Calculated properties

Ca1 Ni4 Y1 (space group F-43m) / PBE / enthalpy of formation: -0.31 eV/atom
YPd2P2 (space group I4/mmm) / r²SCAN+rVV10 / net magnetic moment μ: 0.00 μB per atom
YAuSi (space group P63mc), (10-12) surface / PBE / surface energy: 1.09 J m⁻²
YZrTe (space group I4/mmm), (112) surface / r²SCAN+rVV10 / electron work function: 3.37 eV
Pt5SnP (space group P4/mmm), (001) surface / r²SCAN / surface energy: 0.97 J m⁻²
BeInF5 (space group C2/c) / r²SCAN+rVV10, averaged at 300 K / average hole effective mass: 7.30 m_0
lithium calcium aluminium fluoride (space group P-31c) / r²SCAN / net magnetic moment μ: 0.00 μB per atom
calcium dihydrogen pyrophosphate (space group C2/c) / r²SCAN / computed E_g: 6.53 eV
strontium tetrafluoroberyllate (space group P21/c) / r²SCAN+U, at the ground state's structure / estimated energy gap from the Eu²⁺ 5d level to the bottom of the conduction band: 0.67 eV
CdTe: CdTe with 1 In and 1 P added, and 1 Cd and 2 Te removed, in charge state −2, structure 01c568 / our DFT code (PBEsol) / E − E_initial: 0.02 eV
LiSrBr2Cl (space group Pnma) / r²SCAN+U, at the ground state's structure / estimated energy gap from the Eu²⁺ 5d level to the bottom of the conduction band: 1.49 eV
P in the Si(001) surface at a strain of +2% and H chemical potential Δμ = −0.57 eV / VASP (PBE) / excess surface free energy per unit area: 0.836 J m⁻² / chemical potential Δμ at clearing: -0.959 eV / phase-boundary distance: 0.39 eV
uranyl molybdate (space group P-1) / r²SCAN+rVV10 / enthalpy of formation: -2.65 eV/atom [experimental value: UMoO6 (P21/c): formation enthalpy -1972 kJ/mol (give or take 0.017, at 298 K, by scanning calorimetry of its decomposition)]
Gd1 O4 Rb5 (space group P21/m) / r²SCAN / enthalpy of formation: -1.78 eV/atom
K4 Lu9 Na5 O18 (space group P31m) / HSE06 / computed E_g: 5.45 eV
Pt2TiAl (space group Fm-3m) / the learned potential PET-MAD, at its own relaxed structure and not DFT's / equilibrium volume predicted by a machine-learned interatomic potential: 15.13 Å3/atom / MLIP formation energy of the MLIP-relaxed structure: -1.025 eV/atom / energy above the hull after geometry optimization with a machine-learning force field alone: 42 meV per atom
BN: monolayer hexagonal BN with 1 C, 1 O and 1 H added, and 1 B and 2 N removed, structure 914904 / our DFT code (PBEsol) / E − E_initial: -1.86 eV
Li2 S3 Sn1 (space group C2/c), (13-3) surface plane / HSE06, with the vacuum from r²SCAN+rVV10 / ionization potential from the HSE06 hybrid functional: 6.35 eV / HSE06 electron affinity of the most stable surface: 4.05 eV
400 °C-annealed InAs with a GaAs content of 47% and zinc doping of 10^18.7 cm⁻³ (growth conditions: 900 °C, anion share 0.6, 10^−1 bar hydrogen) / HSE (33% exact exchange) defect energies with PBEsol corrections in mass action / log₁₀ of the valence-band hole concentration in cm⁻³: 18.70
Pb1 Ra1 Sc1 (space group I4/mmm) / r²SCAN+rVV10 / computed E_g: 0.10 eV
negative NV centre in a diamond crystal under (−0.28, −0.28, +0.14) percent strain / ΔSCF r²SCAN with transition dipole from the orbitals / radiative decay lifetime: 19.6 ns
RhPtGe (space group Pnma) / r²SCAN / density: 12.93 g/cm³ / decomposition energy (negative if stable): -58 meV per atom / cohesive energy per atom: 5.51 eV/atom / total DOS at the Fermi energy: 0.35 per eV per atom
lithium zinc thiophosphate (space group I-4) / r²SCAN / enthalpy of formation: -0.79 eV/atom
TiC/1.8 nm HfO2/0.7 nm SiO2 (O-plane vacancies: 3, contact-plane vacancies: 4) / our DFT code (r²SCAN) / threshold gate voltage: 0.841 V / common logarithm of the gate leakage current per unit area: -8.64 A/cm² / Q_ch/q: 0.00364 10¹²/cm² / effective work function (EWF): 5.05 eV
TlZrF5 (space group P21/c) / r²SCAN / mean atomic volume: 15.0 Å3/atom [experimental value: volume 15.10 Å³/atom (diffraction)]
K3 Rb1 Se4 (space group C2) / an optimally tuned hybrid (PBE-based, with a spin-orbit correction) / computed difference between the minimum direct gap and the fundamental gap with the optimally tuned hybrid functional: 0.13 eV
dinickel phosphide (space group Fm-3m) / PBE / net magnetic moment μ: 0.00 μB per atom
Cu1 Ge3 Hf5 (space group P63/mcm) / r²SCAN / mean atomic volume: 17.9 Å3/atom
F6 Li1 V1 (space group R-3) / r²SCAN+rVV10 / density: 3.16 g/cm³ / decomposition energy (negative if stable): -62 meV per atom / cohesive energy per atom: 4.56 eV/atom
Au2 Zn1 Zr1 (space group Fm-3m) / r²SCAN / enthalpy of formation: -0.51 eV/atom
Al3 As1 Li2 O8 (space group R-3m) / r²SCAN / mean atomic volume: 9.1 Å3/atom
SrIr2Al2 (space group P4/nmm) / r²SCAN / mean atomic volume: 19.0 Å3/atom